{"compound": "KCuCl2", "system": "(11-20) film, about 10 Å thick (on the ordered crystal's own axes), with Na for the outermost K", "method": "HSE06", "calculated band gap [eV]": 4.76}
{"compound": "Nb2IrCo3", "space_group": "R-3m, #166", "method": "r2SCAN", "density of states within about 0.4 eV of the Fermi level [states/eV per atom]": 1.397}
{"compound": "TiIn2(100) surface", "space_group": "Cmmm, #65", "system": "4.2 Å film", "method": "r2SCAN", "calculated band gap [eV]": 0.00}
{"compound": "Hf2WGa2(100) surface", "space_group": "P4/mbm, #127", "system": "3.4 Å film", "method": "r2SCAN", "mean distance to the nearest neighbour [Å]": 2.720, "distance between the film's outermost nuclei [Å]": 2.216, "shortest distance between two atoms [Å]": 2.706}
{"compound": "Ta2Ir2AlSb", "space_group": "I-42d, #122", "method": "r2SCAN", "hole mass (harmonic mean over directions) [m_e]": 0.543}
{"compound": "Ag4Al(110) surface", "space_group": "I4/m, #87", "system": "9.0 Å film", "method": "PBEsol", "work function [eV]": 4.17}
{"compound": "TaWSi", "space_group": "Pnma, #62", "system": "neutral V_W, 24-atom cell", "method": "LDA", "density of states within about 0.4 eV of the Fermi level [states/eV per atom]": 0.499}
{"compound": "SbH4Br", "space_group": "P4/nmm", "method": "HSE06+D3", "remark": "doubtful: the differences between the cells may be largely numerical noise or rounding", "bulk modulus [GPa]": 17}
{"compound": "rock-salt lead selenide", "system": "Ni_Pb, 1 in 16", "method": "r2SCAN+rVV10", "net spin moment of the cell [μB]": 2, "largest spin moment on one atom [μB]": 1.433}
{"compound": "K2NbCl2Br4", "space_group": "C2/m, #12", "method": "LDA", "density of states within about 0.2 eV of the Fermi level [states/eV per atom]": 1.065}
{"compound": "Mg7Sc", "space_group": "Fm-3m, #225", "system": "neutral V_Sc, 64-atom cell, Sc-rich", "method": "PBEsol", "remark": "doubtful", "formation energy [eV]": 1.01}
{"compound": "Ba2ZrTiO6", "space_group": "Fm-3m, #225", "method": "PBEsol", "lattice constant a [Å]": 8.142}
{"compound": "InAl4P2As3", "space_group": "Cm, #8", "system": "neutral V_As (site 3 of 3), 30-atom cell", "method": "PBEsol", "calculated gap between filled and empty levels [eV]": 0.000}
{"compound": "CoAuCuSn3(10-10) surface", "space_group": "P-3m1, #164", "system": "3.5 Å film", "method": "LDA", "remark": "doubtful: it includes the strain energy of another functional's geometry", "surface energy [J/m²]": 1.04}
{"compound": "Hf2Pt2InSb", "space_group": "Fdd2, #43", "system": "neutral V_In, 24-atom cell, from the pure elements", "method": "rSCAN", "remark": "doubtful: it includes the strain energy of another functional's geometry", "formation energy [eV]": 3.91}
{"compound": "Cs4Fe2O5", "space_group": "C2/c, #15", "method": "r2SCAN", "remark": "not the ground state", "lattice constant a [Å]": 7.429, "lattice constant b [Å]": 18.20, "lattice constant c [Å]": 7.715}
{"compound": "RbCrCl3", "space_group": "C2/c, #15", "method": "DD-PBE0", "remark": "not the ground state", "calculated widest gap near the Fermi level [eV]": 4.815, "calculated gap between filled and empty levels [eV]": 4.815, "largest spin moment on one atom [μB]": 3.613}
{"compound": "Ti2NiZn5", "space_group": "I4/mmm", "method": "optB86b-vdW", "density of states within about 0.4 eV of the Fermi level [states/eV per atom]": 0.659}
{"compound": "ZnTeMoO6", "space_group": "P2_12_12, #18", "system": "sheet, 2 layers", "method": "rVV10", "electron affinity [eV]": 5.17}
{"compound": "Sc4FeBi", "space_group": "C2/c", "system": "(001) surface, 10.3 Å film", "method": "r2SCAN", "mean distance to the nearest neighbour [Å]": 2.585, "distance between the film's outermost nuclei [Å]": 9.463, "shortest distance between two atoms [Å]": 2.369}
{"compound": "CoNiSi", "space_group": "Pnma", "system": "Cr substituting for Si, 1 in 8", "method": "PBEsol", "substitution energy [eV]": 2.21}
{"compound": "CoAgAl2(11-20) surface", "space_group": "P-3m1, #164", "system": "8.5 Å film", "method": "r2SCAN", "magnetic moment [μB per atom]": 0.31}
{"compound": "Pt5ZnAl2", "space_group": "Cmmm", "system": "neutral Al-on-Zn antisite, 32-atom cell, from the pure elements", "method": "r2SCAN", "formation energy [eV]": -1.12}
{"compound": "Au2SnSb", "space_group": "R-3m", "system": "(11-20) surface, 6.1 Å film", "method": "r2SCAN", "mean distance to the nearest neighbour [Å]": 2.784, "distance between the film's outermost nuclei [Å]": 4.124, "shortest distance between two atoms [Å]": 2.754}
{"compound": "dicopper tin trisulfide(010) surface", "space_group": "Fdd2, #43", "system": "11.4 Å film", "method": "HISS", "ionization energy [eV]": 5.91, "observed": "Cu2SnS3 (Cc): ionisation energy 5.18 eV (powder, photoemission yield spectroscopy)"}
{"compound": "Pd2Au4In3", "space_group": "C2/c, #15", "method": "PBEsol", "lowest optical phonon at the zone centre (negative if imaginary) [cm⁻¹]": 28.87}
{"compound": "Sc2HfSiO7", "space_group": "Cm, #8", "system": "neutral V_O (site 2 of 5), 44-atom cell, from the pure elements", "method": "PBEsol", "formation energy [eV]": 6.52}
{"compound": "Ta2W2S7Te", "space_group": "P1, #1", "system": "neutral V_Ta (6-fold site), 24-atom cell", "method": "r2SCAN+D3(BJ)", "density of states within about 0.4 eV of the Fermi level [states/eV per atom]": 0.385}
{"compound": "Nb5Pt3O", "space_group": "P6_3/mcm, #193", "system": "neutral Pt_Nb (8-fold site), 36-atom cell, from the pure elements", "method": "LAK", "remark": "doubtful: it includes the strain energy of another functional's geometry", "formation energy [eV]": 0.39}
{"compound": "modified-fluorite ruthenium dioxide", "system": "Ir_Ru, 1 in 8", "method": "vdW-DF-cx", "remark": "doubtful: it includes the strain energy of another functional's geometry", "substitution energy [eV]": 0.61}
{"compound": "WCl3Br", "space_group": "Immm, #71", "system": "neutral Br_i, 30-atom cell", "method": "HSE06+D3(BJ)", "calculated gap between filled and empty levels [eV]": 0.787, "net spin moment of the cell [μB]": 1, "largest spin moment on one atom [μB]": 0.438}
{"compound": "NiCuAl3", "space_group": "R3m", "system": "neutral Cu-on-Ni antisite, 35-atom cell", "method": "N12", "density of states within about 0.4 eV of the Fermi level [states/eV per atom]": 0.348}